First-principles data

LDA predicts that CuInAsCl (R3m) has an enthalpy of formation of -0.2 eV atom⁻¹.
PBE gives AgCuMg$_{2}$ (P4/mmm) a mass density of 5.334 g/cm³, a mean nearest-neighbor separation of 2.783 Å, an a-axis length of 3.232 Å, a unit cell dimension c of 6.557 Å and an avg. NN distance at the Mg site (13 neighbors) of 2.962 Å.
PBEsol gives ordered Mg$_{0.5}$Zn$_{0.5}$WO$_{4}$ (P2) (+2.4% [001] uniaxial strain) (remark: doubtful) a hole effective mass m$_{h}$* harmonically averaged over directions of 2.259 m_0.
SevenNet-l3i5 (machine-learned potential) gives ordered Ti$_{0.5}$Zr$_{0.5}$O$_{2}$ (Cmmm) (remark: without LO-TO splitting) an ω$_{max}$(Γ) of 752 cm-1. In experiments on Ti0.5Zr0.5O2 (alloy, Pbcn), the highest zone-centre phonon is 799 cm⁻¹ (Raman spectroscopy).
LDA gives TiW$_{4}$Ru$_{5}$ (P4/mmm) (+0.8% biaxial strain parallel to (001)) a mean density of states in a window of roughly ±0.2 eV centred on E$_{F}$ of 0.861 states/eV per atom.
PET-OMAD-S+D3(BJ) (machine-learned potential) gives Hf$_{3}$GeO$_{8}$ (Pmm2) (at 6 GPa) a volume per atom of 10 Å^3/atom.
AM05 gives TiS2 (I-42d) (remark: doubtful) a hole effective mass m$_{h}$* harmonically averaged over directions of 3.243 m_0.
PET-OMat-S (machine-learned potential) predicts that PtNi$_{2}$PdGe$_{2}$Si$_{2}$ (Pm) has a wavenumber of the lowest-lying optical phonon at the Brillouin zone centre (negative if imaginary) of 95.62 cm-1.
r2SCAN predicts that ordered SrHf$_{0.5}$Ti$_{0.5}$O$_{3}$ (Amm2) (remark: doubtful) has a hole effective mass m$_{h}$* harmonically averaged over directions of 1.366 m_0.
HSE06@PBE predicts that BaPbZr$_{2}$O$_{6}$ (P4/mmm) (+0.5% biaxial strain parallel to (001)) has a computed electronic band gap of 4.6 eV.
LDA predicts that CaReH$_{9}$ (P6$_{3}$/mmc) has a volume per atom of 8 Å^3/atom.
LDA gives MoReSe4 (P-6m2) a mean density of states in a window of roughly ±0.2 eV centred on E$_{F}$ of 0.554 states/eV per atom.
TASK gives SrTiO$_{3}$ (P4mm) (at 3 GPa) a computed electronic band gap of 2.7 eV. As measured, SrTiO3 (perovskite) at ambient pressure has a band gap of 3.2 eV (indirect, approximate).
PBE0 predicts that tetragonal chalcocite (Cu$_{2}$S) (-0.5% [110] uniaxial strain) has a computed smallest valence-to-conduction band gap at the same k-point of 2.583 eV. Experiment gives Cu2S (monoclinic low chalcocite, P21/c) a smallest direct gap of 1.47 eV (nanostructure, film, UV-visible reflectance).
PBEsol predicts that ordered Sn$_{0.5}$Si$_{0.5}$O$_{2}$ (C2/m) (-1% biaxial strain parallel to (100)) has a m$_{e}$* of 0.56 m_0.
PBE+D3(BJ) predicts that Al4Te2SeS (P3m1) (at 4 GPa) has an a-axis length of 3.770 Å, a unit cell dimension c of 15.63 Å, a mass density of 4.092 g/cm³, a mean nearest-neighbor separation of 2.475 Å, a shortest Te–neighbor distance in the first coordination shell of 2.585 Å and a longest Te bond length in the first coordination shell of 2.586 Å.
PBE predicts that HfTaO4 (P-4m2) has a mass density of 10.69 g/cm³, a mean nearest-neighbor separation of 2.062 Å, an a-axis length of 3.585 Å, a unit cell dimension c of 5.117 Å and an avg. NN distance at the Ta site (4 neighbors) of 2.051 Å.
r2SCAN predicts that IrNi$_{3}$Si$_{4}$ (Pm) has a mean density of states in a window of roughly ±0.2 eV centred on E$_{F}$ of 0.250 states/eV per atom.
PBE gives TlBi (P4/mmm) a mean density of states in a window of roughly ±0.4 eV centred on E$_{F}$ of 0.538 states/eV per atom.
LDA predicts that ordered Mg$_{0.5}$Zn$_{0.5}$SnO$_{2}$ (P4mm) (cell parameters taken from CdSn$_{2}$ZnO$_{4}$) (remark: doubtful) has a m$_{e}$* of 0.36 m_0.
MEAM (force field) gives Cu3Au-type PdCu$_{3}$ (-1% biaxial strain parallel to (001)) a wavenumber of the lowest-lying optical phonon at the Brillouin zone centre (negative if imaginary) of 121.9 cm-1.
r²SCAN+rVV10 predicts that LaScBi2O6 (R3) (remark: doubtful) has a hole effective mass m$_{h}$* harmonically averaged over directions of 2.381 m_0.
WC predicts that full-Heusler LiRhGa$_{2}$ has a volume per atom of 14 Å^3/atom. In experiments on LiRhGa2 (Fm-3m), the volume is 13.55 Å³/atom (diffraction).
PW91 gives CoPdPt (P3m1) (cell parameters taken from CoPdNi) a mean density of states in a window of roughly ±0.2 eV centred on E$_{F}$ of 0.969 states/eV per atom, a mean Fermi speed of 4.115 10⁵ m/s, a spin polarization near the Fermi level of -56.94 % and a maximum atom-resolved spin moment of 1.892 μB.